Calculations on trigonal Be4CdTe5 (P3m1) with DFT (r2SCAN) yield a hole eff. mass (directional harmonic avg.) of 0.453 m_0.

Calculations on tetragonal ScAl2Ga2N5 (I-4m2) (biaxial ε∥ = -0.5%, (001) plane) with hybrid DFT (HSE06) yield a volume per atom of 11 Å^3/atom.

Calculations on hexagonal SrAg3Ga2 (P6/mmm) with PET-OMat-S (machine-learned potential) yield a compression modulus of 58 GPa.

With CHGNet 0.3.0 (machine-learned potential), we obtain for Sr2Os4GeP3 (Amm2) (at 6 GPa) a volume per atom of 17 Å^3/atom.

With DFT-PBEsol, we obtain for tetragonal HfVO4 (I41md) (+0.5% uniaxial deformation along [100]) a magnetic moment per atom of 0.2 μ_B/atom.

With DFT (r2SCAN), we obtain for monoclinic Li3VO4 (P2/c) (-2% uniaxial deformation along [010]) a volume per atom of 8 Å^3/atom. Experiment gives unstrained Li3VO4 (Pmn21) a volume of 10.65 Å³/atom (diffraction).

Calculations on hexagonal NaBeAs (P63/mmc) (biaxial ε∥ = +1%, (10-10) plane) with mBJ yield a computed minimum direct energy gap of 2.592 eV.

Calculations on tetragonal ZnS (P42/mnm) with DFT-PBEsol yield a Poisson's ratio νH in the Hill approximation of 0.358, an aggregate compressional wave velocity VP of 5.075 km s⁻¹, a polycrystalline transverse sound velocity of 2.389 km s⁻¹ and a Debye temperature from elastic wave velocities of 293.7 K. In the lab, ZnS (phase not stated) shows a Poisson's ratio of 0.3, a longitudinal speed of sound of 5.51 km/s and a Debye temperature of 315 K (calorimetric, limit T to 0 K). In the lab, ZnS (sphalerite, F-43m) shows a transverse speed of sound of 2.56 km/s (mean value for mineral).

With MACE-MPA-0 (machine-learned potential), we obtain for hexagonal Ti3Ru2Ga3 (P-62m) a compression modulus of 128 GPa.

With DFT (r2SCAN), we obtain for tetragonal Ag7Cu (P4/mmm) a volume per atom of 17 Å^3/atom.

Calculations on triclinic Sr2Pb4O4BrCl3 (P1) with rev-vdW-DF2 yield a hole eff. mass (directional harmonic avg.) of 3.136 m_0.

Calculations on monoclinic Fe5Co3NiPd (Cm) (+1.5% uniaxial deformation along [010]) with v2-sregTM yield a DOS near EF (about ±0.2 eV) of 0.699 states/eV per atom, a spin polarization near EF of -60.84 % and a highest spin moment of any atom of 2.869 Bohr magnetons.

Calculations on YMgAsO (P4/nmm) with DFT-PBEsol (remark: without LO-TO splitting) yield a maximum zone-center phonon frequency (no LO-TO splitting) of 463 cm^-1.

Calculations on trigonal PbP2O6 (P-31m) (at 7.5 GPa) with DFT-PBEsol yield a static k value of 14. In experiments on PbP2O6 (amorphous) at ambient pressure, the static permittivity is 15.6 (glass).

With DFT (r2SCAN), we obtain for In2NP (R3m) a DOS near EF (about ±0.2 eV) of 0.098 states/eV per atom.

With r2SCAN+rVV10, we obtain for orthorhombic Zr4NiPd3Sn4 (Fmm2) a volume per atom of 21 Å^3/atom.